First-principles data

compound & space group & case & functional & result & measured \\
\hline
orthorhombic CsPbBr₃ & - & (010) in-plane biaxial strain of -0.5% & DFT-r2SCAN & calculated lowest direct bandgap 3.375 eV & - \\
tetragonal SrZnTi₂N₄ & #99 & - & DFT-HSE06 & calculated lowest direct bandgap 1.375 eV & - \\
monoclinic Lu₂Si₂O₇ & #12 & - & DFT-HSE06 & calculated lowest direct bandgap 6.507 eV; harmonic mean of the directional hole effective masses 2.541 m₀ & optical gap 7.15 eV (10 K, exciton peak in synchrotron VUV luminescence excitation) \\
MgV2O6 & P-31m & - & GW (G0W0 from r2SCAN) & calculated lowest direct bandgap 2.877 eV & - \\
tetragonal SnGe₂SiTe₈ & #81 & - & DFT-PBEsol & calculated lowest direct bandgap 0.207 eV & - \\
monoclinic C₅FeS₅ & #15 & at 4 gigapascals & DFT-HSE06 & calculated lowest direct bandgap 2.373 eV; harmonic mean of the directional hole effective masses 1.278 m₀ & - \\
trigonal MgZn₂S₃ & #164 & - & HSEsol & calculated lowest direct bandgap 1.418 eV & - \\
trigonal Pb₃SeTe₂ & #164 & - & GW (G0W0 from HSE06) & calculated lowest direct bandgap 1.129 eV & - \\
monoclinic C₆H₂Br₄ & #14 & same cell size and shape as C₆H₂Cl₄ & DFT (LDA) & calculated lowest direct bandgap 3.275 eV & - \\
orthorhombic BaCa₃O₄ & #65 & at 3 gigapascals & AM05 & calculated lowest direct bandgap 2.754 eV & - \\
tetragonal NaReO₄ & #141 & - & HSE06@PBE & calculated lowest direct bandgap 5.626 eV & - \\
tetragonal ScZrTaO₆ & #102 & [001]–[110] shear strain: +2.25% & mBEEF & calculated lowest direct bandgap 3.853 eV & - \\